When TiZrN2 [P4/mmm, No. 123] (under biaxial strain of +2.4% in the (001) plane, other dimensions fixed) is calculated with PW91, the electronic density of states near the Fermi level (within about 0.2 eV) is 0.456 states/eV per atom and the mean Fermi velocity ⟨v_F⟩ is 6.806 10⁵ m/s. When RuMoN2 [Cmc2_1, No. 36] is calculated with GGA-PBE, the unit-cell parameter a is 5.689 Å, the lattice parameter b is 9.756 Å, the lattice parameter c is 5.805 Å, the mass density is 9.278 g/cm^3, the average nearest-neighbor distance is 2.060 Å and the shortest bond length from Mo to its first coordination sphere is 2.061 Å. We ran r2SCAN meta-GGA on BiCo4B3O10 [Cm, No. 8] and found that its magnetic moment per atom is 0.00 μ_B/atom. When HfSiO4 [I4_1/amd, No. 141] is calculated with GGA-PBE, the V/N is 11.1 Å^3/atom. In experiments on it, the volume is 10.73 Å³/atom (diffraction). When MnSe [R-3m, No. 166] (-1% (0001) biaxial strain) is calculated with WC, the magnetic moment per atom is 0.00 μ_B/atom. When La2LuAlO6 [C2/m] (-3.6% uniaxial strain along [010]) is calculated with r2SCAN meta-GGA, the calculated lowest direct bandgap is 4.318 eV. We ran rVV10 on AlGaPSb [Pmm2, No. 25] (remark: doubtful: it includes the strain energy of another functional's geometry) and found that its formation energy from the elements is -0.28 eV/atom. When Ni4GeSi3 [P2_1, No. 4] (under 4 GPa pressure) is calculated with MACE-MPA-0 (machine-learned potential), the V/N is 12.2 Å^3/atom. We ran PBE+U on Cu2MnGeO4 [Pc] and found that its formation energy from the elements is -1.46 eV/atom. We ran HSE06 hybrid DFT on SnKSb [P6_3mc, No. 186] and found that its calculated lowest direct bandgap is 0.757 eV. When cubic LaAlO3 [Pm-3m] (+2.25% shear strain between [001] and [110]) is calculated with WC, the lowest zone-centre optic mode frequency (negative when imaginary) is 150.5 cm^-1. When AlIn2Sb3 [I-4m2, No. 119] is calculated with GGA-PBEsol, the mass density is 5.282 g/cm^3, the average nearest-neighbor distance is 2.746 Å, the unit-cell parameter a is 4.519 Å, the lattice parameter c is 19.15 Å and the ⟨d⟩ from the Sb site to its 4 NNs is 2.767 Å. We ran r2SCAN meta-GGA on Zr2W2C3 [R3m] (+0.5% biaxial strain in the (0001) plane) and found that its V/N is 12.8 Å^3/atom. We ran GGA-PBEsol on Sn3Na [Pm-3m, No. 221] (+1.2% axial strain in the [001] direction) and found that its electronic density of states near the Fermi level (within about 0.2 eV) is 0.433 states/eV per atom, its strain-induced change in total energy is 0.600 meV per atom and its uniaxial stress (tension positive) is 0.446 GPa. We ran GGA-PBE on TiNb3Ru4 [Cmmm] (+1% uniaxial strain along [100]) and found that its electronic density of states near the Fermi level (within about 0.2 eV) is 1.033 states/eV per atom, its strain-induced change in total energy is 0.895 meV per atom and its uniaxial stress (tension positive) is 2.026 GPa. When AlInB2N4 [Pm, No. 6] (+1% (010) biaxial strain) is calculated with GGA-PBE, the m_e* is 0.29 m_e. We ran GFN1-xTB (tight binding) on Al4Ga3PAs6 [Cm, No. 8] and found that its V/N is 22.5 Å^3/atom. When MoTaSe4 [P-6m2, No. 187] is calculated with rev-vdW-DF2, the electronic density of states near the Fermi level (within about 0.2 eV) is 0.425 states/eV per atom, the G_VRH is 27.50 GPa, the Young's modulus (Voigt–Reuss–Hill average) is 69.16 GPa, the C11 is 163.1 GPa, the C12 is 51.94 GPa and the C13 is 15.42 GPa. When GaIn3Se4 [P3m1, No. 156] (-1% axial strain in the [11-20] direction) is calculated with PBE+D3(BJ), the V/N is 27.9 Å^3/atom. We ran PBE+D3(BJ) on 2H-WSe2 (-3% axial strain in the [0001] direction) and found that its lowest zone-centre optic mode frequency (negative when imaginary) is 32.64 cm^-1, its average ε_∞ is 13.85 and its directionally averaged long-wavelength refractive index is 3.721. In the lab, unstrained WSe2 (P63/mmc) shows a refractive index of 4.5. When a sheet of Ga2SeS is calculated with GGA-PBEsol (remark: doubtful), the m_h* (harmonic average over directions) is 2.877 m_e. When AgRb5Te3 [P-62m, No. 189] (under 4 GPa pressure) is calculated with r2SCAN meta-GGA, the m_e* is 0.27 m_e. When ReSTe [R3m, No. 160] (under biaxial strain of +2% in the (0001) plane, other dimensions fixed) is calculated with r2SCAN+rVV10, the electronic density of states near the Fermi level (within about 0.2 eV) is 0.880 states/eV per atom and the mean Fermi velocity ⟨v_F⟩ is 2.565 10⁵ m/s. When Nb2Ta2AsP3 [Cm, No. 8] is calculated with PET-MAD-S 1.6 (machine-learned potential), the lowest zone-centre optic mode frequency (negative when imaginary) is 119.3 cm^-1.